Calculated properties

Co₆WTa₅ in Immm; r²SCAN (remark: doubtful: a missing or small moment may come from starting with too little spin, or none); formation enthalpy: -0.03 eV/atom
BiLa₄Mg₄As₃O₂ in Amm2; GGA-PBEsol; ΘD (elastic): 332.4 K
CsTaBr6 in C2/m; mBEEF; formation enthalpy: -1.38 eV/atom
HgCd₃S₂Te₂ in R3m; r²SCAN; Voigt-Reuss-Hill Poisson ratio ν_VRH: 0.361; longitudinal sound velocity vl (polycrystalline): 3.372 km s⁻¹; transverse elastic wave velocity in the polycrystal: 1.574 km s⁻¹; ΘD (elastic): 169.4 K
MgNi5Al2 in I4/mmm; PET-OMat-S (machine-learned potential); average volume per atom: 12.0 Å³/atom
GaCoW₄S₈ in F-43m; MACE-MPA-0 (machine-learned potential); average volume per atom: 17.3 Å³/atom
Pt₂LaGeSb in P4/nmm; GGA-PBEsol; electronic density of states near the Fermi level (within about 0.2 eV): 0.364 states/eV per atom
β-dichromium nitride in P-31m, -0.8% uniaxial strain along [0001]; r²SCAN; average volume per atom: 9.5 Å³/atom [experiment: unstrained Cr2N (P-31m): volume = 9.97 Å³/atom (diffraction)]
C₄H₄N₈O₂ in P2₁/c; HSE06+D3(BJ); average volume per atom: 10.2 Å³/atom [experiment: volume = 10.03 Å³/atom (153 K, diffraction)]
C₁₀H₁₀Br₂N₂ in P-1, at 4 GPa; HSE06+D3(BJ); electron band mass: 1.66 m_0
Ag5Ge in R32; GGA-PBEsol; elastic stiffness constant C33: 171.4 GPa; elastic stiffness constant C44: 26.30 GPa; Voigt-Reuss-Hill Poisson ratio ν_VRH: 0.394; longitudinal sound velocity vl (polycrystalline): 3.818 km s⁻¹; transverse elastic wave velocity in the polycrystal: 1.596 km s⁻¹; ΘD (elastic): 210.3 K
MgZnSiAl2 in I4mm; GGA-PBEsol; lowest optical-branch frequency at the BZ center (negative for an imaginary mode): 87.99 cm-1
RuPt in P4/mmm, +1.12% shear strain between [001] and [100]; GGA-PBEsol; electronic density of states near the Fermi level (within about 0.2 eV): 1.334 states/eV per atom; mean Fermi speed: 4.851 10⁵ m/s; energy relative to the unstrained structure: 1.304 meV atom⁻¹; shear stress: 2.582 GPa
K₃AsP₂ in C2/c, +0.8% uniaxial strain along [100]; GGA-PBEsol; computed lowest direct bandgap: 0.632 eV
Pd₄Mn in P-1, -0.5% uniaxial strain along [010]; r²SCAN; average volume per atom: 14.9 Å³/atom
Ni₆NbTi₅ in Immm; GGA-PBEsol; computed energy band gap: 0.00 eV